LiCuP3O9 (P212121): theory against experiment

Volume: calculated: r2SCAN+U 11.01 Å³/atom; r²SCAN 11.01 Å³/atom | lab: 10.97 Å³/atom (diffraction)